First-principles data

## monoclinic Sc2TeSe2 (space group C2/m, monoclinic)
r2SCAN meta-GGA results
cell volume per atom: 26.3 Å^3/atom

## cubic Fe2VAl (space group Fm-3m, cubic)
r2SCAN meta-GGA results
cell volume per atom: 11.3 Å^3/atom

## trigonal Sr2Bi2Se5 (space group P-3m1, trigonal)
r2SCAN+rVV10 results
cell volume per atom: 29.7 Å^3/atom

## orthorhombic TaNb2W2 (space group Cmcm, orthorhombic)
r2SCAN meta-GGA results
cell volume per atom: 17.0 Å^3/atom

## triclinic Mn3(SeO3)4 (space group P-1, triclinic)
r2SCAN+U+rVV10 results
cell volume per atom: 13.9 Å^3/atom

## tetragonal barium tetrahydroaluminate (space group P4/mnc, tetragonal)
r2SCAN meta-GGA results
cell volume per atom: 11.6 Å^3/atom

## CrAl4 (space group Im-3m)
r2SCAN meta-GGA results
cell volume per atom: 18.2 Å^3/atom

## chalcopyrite ZnGeSb2
HSE06+D3 results
cell volume per atom: 27.3 Å^3/atom

## cubic Co2ZrAl (space group Fm-3m, cubic)
r2SCAN meta-GGA results
cell volume per atom: 14.1 Å^3/atom

## rhombohedral Cu2Cd3P10 (space group R3m, rhombohedral)
r2SCAN meta-GGA results
cell volume per atom: 19.3 Å^3/atom

## orthorhombic Ta3GaSi (space group Pmc21, orthorhombic)
r2SCAN meta-GGA results
cell volume per atom: 16.0 Å^3/atom

## orthorhombic Cs2HfO3 (space group Cmcm, orthorhombic)
r2SCAN meta-GGA results
cell volume per atom: 21.5 Å^3/atom

## cubic silver fluoride (space group F-43m, cubic)
r2SCAN meta-GGA results
cell volume per atom: 19.1 Å^3/atom
lab value: AgF (Fm-3m): volume = 14.89 Å³/atom (diffraction)

## hexagonal Lu2Co3Ru (space group P63/mmc, hexagonal)
r2SCAN meta-GGA results
cell volume per atom: 15.3 Å^3/atom

## CaHgSn2As4 (space group I-4)
r2SCAN+rVV10 results
cell volume per atom: 29.8 Å^3/atom

## monoclinic Cu2CoSiO5 (space group C2/m, monoclinic)
r2SCAN+U results
cell volume per atom: 11.4 Å^3/atom